Simulation summary

According to HSE06, a Ga-on-Ni substitution in trirutile NiO6Ta2 (1 in every 4 substituted) has a calculated largest spacing between adjacent energy levels near the Fermi level of 3.378 eV, a calculated occupied-unoccupied gap of 0.000 eV, a total spin magnetic moment of the cell of 5 μB and a maximum atom-resolved spin moment of 1.720 μB. According to mBEEF, a neutral Ga antisite on the Al site in orthorhombic AlAs3Ga3N (space group Pmm2) (32-atom host supercell) has a calculated largest spacing between adjacent energy levels near the Fermi level of 0.205 eV and a calculated occupied-unoccupied gap of 0.205 eV. According to HSE06, a Cd-on-Tl substitution in pyrochlore O7Pt2Tl2 (1 in every 8 substituted) has a calculated largest spacing between adjacent energy levels near the Fermi level of 1.792 eV and a calculated occupied-unoccupied gap of 0.000 eV. According to HSE06, a S-on-O substitution (3-fold site) in rhombohedral MgNi4O8 (magnesium nickel oxide) (space group R-3m) (1 in every 16 substituted) (remark: not the ground state) has a calculated largest spacing between adjacent energy levels near the Fermi level of 1.700 eV, a calculated occupied-unoccupied gap of 1.700 eV, a total spin magnetic moment of the cell of 4 μB and a maximum atom-resolved spin moment of 1.720 μB. According to HISS, rhombohedral CaPtF6 (calcium platinum fluoride) (space group R-3) (remark: doubtful: it relaxed to a cell whose proportions differ from the given one's by over 8%) has a calculated largest spacing between adjacent energy levels near the Fermi level of 6.281 eV and a calculated occupied-unoccupied gap of 6.281 eV. According to PBEsol, a neutral Se vacancy (site 2 of 2) in Sc2Se3 (space group C2/c) (30-atom cell) (remark: doubtful: the moment doesn't fit the electron count, so bands are partly filled on this k-mesh) has a calculated largest spacing between adjacent energy levels near the Fermi level of 0.673 eV and a calculated occupied-unoccupied gap of 0.000 eV. Experiment gives undoped Sc2Se3 (Fddd) a band gap of 2.13 eV. At the DD-r2SCANH level, scheelite-type O4SiZr shows a calculated largest spacing between adjacent energy levels near the Fermi level of 7.075 eV and a calculated occupied-unoccupied gap of 7.075 eV. In the lab, O4SiZr (I41/amd) shows a band gap of 7.1 eV (estimate from synchrotron-excited luminescence spectra). At the DD-r2SCANH level, a Cu-on-Ni substitution (next to 4 C) in tetragonal C2ClCsN2Ni (space group I4/mmm) (1 in every 4 substituted) (remark: doubtful) shows a calculated largest spacing between adjacent energy levels near the Fermi level of 4.073 eV, a calculated occupied-unoccupied gap of 4.073 eV and a total spin magnetic moment of the cell of 5 μB. At the LDA level, a neutral F interstitial in Pb4SnS4Se (space group Cm) (30-atom cell) shows a calculated largest spacing between adjacent energy levels near the Fermi level of 0.246 eV and a calculated occupied-unoccupied gap of 0.000 eV. According to PBEsol, a neutral Sr-on-Ba antisite (site 1 of 2) in Ba2SrPbSe4 (space group P2/m) (32-atom cell) has a calculated largest spacing between adjacent energy levels near the Fermi level of 2.051 eV and a calculated occupied-unoccupied gap of 2.051 eV. At the r2SCAN level, a neutral vacancy on the In sublattice (site 1 of 3) in monoclinic In3GaAs4 (indium gallium arsenide) (space group Pm) (32-atom host supercell) shows a calculated largest spacing between adjacent energy levels near the Fermi level of 0.287 eV and a calculated occupied-unoccupied gap of 0.000 eV. Experimentally, undoped In0.75Ga0.25As (alloy, F-43m) has a band gap of 0.57 eV (12 K, band-to-band photoluminescence peak). According to HSE06, a neutral Mg antisite on the In site (site 2 of 2) in rhombohedral MgIn2SnO6 (magnesium indium tin oxide) (space group R3) (40-atom host supercell) has a calculated largest spacing between adjacent energy levels near the Fermi level of 3.353 eV, a calculated occupied-unoccupied gap of 0.000 eV, a total spin magnetic moment of the cell of 1 μB and a maximum atom-resolved spin moment of 0.095 μB. According to PBE0, a neutral vacancy on the N sublattice (site 2 of 2) in trigonal Al6N5P (space group P31m) (36-atom host supercell) has a calculated largest spacing between adjacent energy levels near the Fermi level of 2.003 eV, a calculated occupied-unoccupied gap of 1.449 eV, a total spin magnetic moment of the cell of 1 μB and a maximum atom-resolved spin moment of 0.081 μB. At the r2SCANh level, an In-on-Ni substitution in rhombohedral As2BaNi2O8 (space group R-3) (1 in every 8 substituted) (remark: doubtful: the moment doesn't fit the electron count, so bands are partly filled on this k-mesh) shows a calculated largest spacing between adjacent energy levels near the Fermi level of 3.547 eV, a calculated occupied-unoccupied gap of 0.000 eV, a total spin magnetic moment of the cell of 13.25 μB and a maximum atom-resolved spin moment of 1.737 μB. At the M08-SO level, an Au-on-Mg substitution in huanzalaite (MgO4W) (1 in every 4 substituted) shows a calculated largest spacing between adjacent energy levels near the Fermi level of 1.917 eV and a calculated occupied-unoccupied gap of 0.000 eV. Experiment gives undoped MgO4W (wolframite, monoclinic, P2/c) a band gap of 4.06 eV. According to HSE06, BaSb2Al2O7 (space group R32) has a calculated largest spacing between adjacent energy levels near the Fermi level of 4.476 eV and a calculated occupied-unoccupied gap of 4.476 eV. According to TM, cubic HLaO (space group F-43m) has a calculated largest spacing between adjacent energy levels near the Fermi level of 3.538 eV and a calculated occupied-unoccupied gap of 3.538 eV. At the r2SCANh level, Rb2CaZnF6 (space group Fm-3m) shows a calculated largest spacing between adjacent energy levels near the Fermi level of 7.474 eV and a calculated occupied-unoccupied gap of 7.474 eV. At the HSE06 level, Cl substituting for As in chalcopyrite MgSiAs2 (space group I-42d) (3.12% Cl) (remark: doubtful: the cell's symmetry or starting geometry may have kept it from a lower structure) shows a calculated largest spacing between adjacent energy levels near the Fermi level of 0.841 eV, a calculated occupied-unoccupied gap of 0.841 eV, a total spin magnetic moment of the cell of 2 μB and a maximum atom-resolved spin moment of 0.297 μB. Experimentally, undoped MgSiAs2 (I-42d) has an optical gap of 1.83 eV (at an unstated temperature). At the HSE06 level, a neutral vacancy on the Ge sublattice (site 2 of 2) in trigonal GeSi3 (space group P31m) (72-atom host supercell) (remark: doubtful) shows a calculated largest spacing between adjacent energy levels near the Fermi level of 0.305 eV. According to HSE06, Te substituting for Sn in kesterite Cu2ZnSnSe4 (space group I-4) (1 in 4) has a calculated largest spacing between adjacent energy levels near the Fermi level of 0.687 eV and a calculated occupied-unoccupied gap of 0.687 eV. In the lab, undoped Cu2ZnSnSe4 (tetragonal, I-4) shows a band gap of 1.0 eV. At the B3PW91 level, a Fe-on-Ga substitution in TlSe-type GaInTe2 (1 in every 8 substituted) shows a calculated largest spacing between adjacent energy levels near the Fermi level of 0.687 eV, a calculated occupied-unoccupied gap of 0.687 eV and a maximum atom-resolved spin moment of 3.486 μB. According to Hartree-Fock, Bi substituting for As in CaGa2As2 (space group P63/mmc) (25% Bi) (remark: doubtful) has a calculated largest spacing between adjacent energy levels near the Fermi level of 5.266 eV and a calculated occupied-unoccupied gap of 5.266 eV. At the HSE06 level, a Cl-on-O substitution (3-fold site) in rhombohedral La2PbSnO6 (lanthanum lead tin oxide) (space group R3) (1 in every 24 substituted) shows a calculated largest spacing between adjacent energy levels near the Fermi level of 2.354 eV and a calculated occupied-unoccupied gap of 0.000 eV.